Simulation summary

1. SiGeN$_{2}$O (Cc), -2% uniaxial strain along [100]: PBE E$_{strained}$ − E$_{unstrained}$ 3.430 meV/atom, stress along the uniaxial loading direction (positive for tension) -3.885 GPa
2. BaPbNb$_{2}$O$_{6}$ (P4mm), +2% biaxial strain in the (001) plane, other dimensions held: PBEsol (remark: doubtful) E$_{strained}$ − E$_{unstrained}$ 12.52 meV/atom
3. MoTe2, sheet, +1% biaxial strain in its plane: HSE06 IP 5.27 eV
4. Sc2InAlN4 (C2/m), +1.6% uniaxial strain along [100]: PBE (remark: doubtful: the k-points may have missed a band edge, or a crossing of bands) harmonic average of the effective mass of holes over crystal directions 0.661 m₀
5. HfSiC$_{2}$ (P6$_{3}$mc), +1% biaxial strain in the (0001) plane: PET-OMAD-S (machine-learned potential) mean atomic volume 13.2 Å3/atom
6. LaVS4 (P2/m): rVV10 density of states within about 0.2 eV of the Fermi energy 0.639 states/eV per atom, DOS spin polarization near E$_{F}$ 87.08 %, largest on-site spin moment 1.449 μB
7. TiMoN$_{2}$ (Pmm2): LDA mean atomic volume 9.4 Å3/atom
8. Ge$_{7}$Si (C2/m), +0.5% biaxial strain in the (001) plane: GFN1-xTB (tight binding) E$_{strained}$ − E$_{unstrained}$ 0.501 meV/atom, average in-plane normal stress (+ tensile, − compressive) 0.650 GPa
9. zinc-blende AlAs (F$\bar{4}$3m), -1.5% biaxial strain in the (001) plane: PBE (remark: without LO-TO splitting) highest-frequency Γ mode without LO–TO splitting 354 cm^-1; vs experiment: unstrained AlAs (zinc blende, F-43m): highest zone-centre phonon 363 cm⁻¹ (Raman)
10. InAl$_{2}$N$_{3}$ (Cmc2$_{1}$), +2% biaxial strain in the (001) plane: PBE harmonic average of the effective mass of holes over crystal directions 0.555 m₀, E$_{strained}$ − E$_{unstrained}$ 10.47 meV/atom, average in-plane normal stress (+ tensile, − compressive) 6.793 GPa
11. Ti12In2GaSn (P-6m2): optB88-vdW density of states within about 0.4 eV of the Fermi energy 1.145 states/eV per atom
12. Ga$_{7}$AlP$_{8}$ (P3m1), -3% biaxial strain in the (0001) plane: PBEsol mean atomic volume 19.2 Å3/atom
13. Al2Ni (P-3m1): EAM (force field) (remark: doubtful: it relaxed to a cell whose proportions differ from the given one's by over 8%) mean atomic volume 14.8 Å3/atom
14. SnSi$_{4}$C$_{5}$ (R3m): GFN1-xTB (tight binding) c$_{13}$ 82.28 GPa, c$_{33}$ 422.9 GPa, c$_{44}$ 92.16 GPa
15. BaV2O4 (Pca21): PBE+U net magnetization 0.00 μB per atom
16. 3C-GeC, +2% biaxial strain in the (001) plane: PBE0@PBE computed band gap 2.64 eV
17. LaZrFe$_{4}$Si$_{4}$ (C2/m): PBEsol (remark: doubtful: it includes the strain energy of another functional's geometry) formation energy from the elements -0.66 eV/atom
18. TlBiMo$_{2}$O$_{6}$ (Pmm2), -3% biaxial strain in the (100) plane: rev-vdW-DF2 mean atomic volume 12.7 Å3/atom
19. GaAlO$_{3}$ (R32), R32 order with 12% unlike pairs: PBEsol ΔE relative to the R$\bar{3}$ configuration 6.762 meV/atom
20. MgZnO$_{2}$ (Ima2): LDA D$_{calc}$ 4.219 g/cm3, average nearest-neighbor distance ⟨d$_{NN}$⟩ 1.924 Å, a 6.454 Å, lattice parameter b 7.703 Å, cell parameter along the c axis 7.708 Å
21. HfNbAlC (P$\bar{3}$m1), P-3m1 order with 17% unlike pairs: AM05 (remark: doubtful: it includes the strain energy of another functional's geometry) formation energy from the elements -0.64 eV/atom
22. B2 HfRu (Pm$\bar{3}$m), -3% biaxial strain in the (110) plane: MACE-MPA-0 (machine-learned potential) (remark: without LO-TO splitting) highest-frequency Γ mode without LO–TO splitting 180 cm^-1
23. Mo$_{2}$S$_{3}$Se (Pm): PBE0@PBE computed minimum direct band gap 2.363 eV
24. cubic perovskite CaSnO$_{3}$: PBEsol mean atomic volume 13.1 Å3/atom; vs experiment: volume 10.97 Å³/atom (diffraction)